{"formula": "TlScTe₂", "sg": "R3m", "xc": "HSE", "computed smallest direct gap [eV]": 1.470}
{"formula": "orthorhombic molybdenum monoboride", "case": "(100) plane strained biaxially by +3.6%, remaining dimensions unchanged", "xc": "HSE", "computed band gap [eV]": 0.0, "measured": "unstrained MoB (β, Cmcm): band gap 0 eV (metallic, no gap)"}
{"formula": "CdZnSn2As4", "sg": "I-4", "case": "at 6 GPa", "xc": "PBE0-1/3", "volume [Å³/atom]": 25}
{"formula": "SrMg5", "sg": "P6/mmm", "xc": "r²SCAN", "density of states within about 0.2 eV of the Fermi level [states/eV per atom]": 0.463, "Drude plasma energy (mean over directions) [eV]": 5.130, "Drude plasma energy (in the basal plane) [eV]": 5.009, "Drude plasma energy (along c) [eV]": 5.363, "resistivity times mean free path, ρλ (mean over directions) [10⁻¹⁶ Ω m²]": 14.33, "resistivity times mean free path, ρλ (in the basal plane) [10⁻¹⁶ Ω m²]": 14.95}
{"formula": "CoCuAg₈", "sg": "Cmmm", "case": "constrained to the CoCuPt₈ lattice", "xc": "r2SCAN+rVV10", "magnetic moment [μB/atom]": 0.2}
{"formula": "vanadium disulfide", "sg": "R3m", "case": "uniaxial strain ∥ [11̄00]: -1.2%", "xc": "HISS", "magnetic moment [μB/atom]": 0.3}
{"formula": "Mg₂SeTe", "sg": "R3̄m", "case": "P = 4 GPa", "xc": "r²SCAN", "computed smallest direct gap [eV]": 2.034}
{"formula": "W₂AuPd₃", "sg": "Pmm2", "case": "uniaxial strain ∥ [001]: +1.6%", "xc": "GGA-PBEsol", "density of states within about 0.2 eV of the Fermi level [states/eV per atom]": 0.523, "energy relative to the unstrained cell [meV/atom]": 3.911, "uniaxial stress, positive in tension [GPa]": 5.069}
{"formula": "MgCdPb4S2Se4", "sg": "Cm", "xc": "GGA-PBEsol", "longitudinal speed of sound in a polycrystal [km/s]": 3.133, "transverse speed of sound in a polycrystal [km/s]": 1.717, "elastic Debye temperature [K]": 190.9}
{"formula": "In₂Ga₂AsP₃", "sg": "Pm", "xc": "r²SCAN", "formation energy [eV/atom]": -0.4}
{"formula": "NaBiSeTe", "sg": "R3m", "xc": "HSE", "computed band gap [eV]": 1.7}
{"formula": "SrYAl4", "sg": "I-4m2", "xc": "optB88-vdW", "volume [Å³/atom]": 25}
{"formula": "MgSnP₂", "sg": "I4̄2d", "xc": "LDA", "computed band gap [eV]": 1.3}
{"formula": "AcCuF₆", "sg": "C2/m", "case": "P = 2.5 GPa", "xc": "HSE", "highest zone-centre vibration of the computed cell [cm⁻¹]": 599.3, "largest spin moment on one atom [μB]": 1.310}
{"formula": "hafnium oxide", "sg": "Pmn2₁", "xc": "HSE06+BSE", "binding energy of the lowest direct exciton [eV]": 0.777, "energy of the lowest bright exciton [eV]": 5.309, "refractive index at 589 nm with excitons": 2.156, "measured": "HfO2 (phase not stated): refractive index 1.95 (infrared)"}
{"formula": "1T-tin disulfide", "case": "+2.25% shear, axes [0001] and [112̄0]", "xc": "r2SCAN+D3(BJ)", "computed smallest direct gap [eV]": 2.236, "measured": "unstrained SnS2 (P-3m1): smallest direct gap 2.88 eV (optical measurement)"}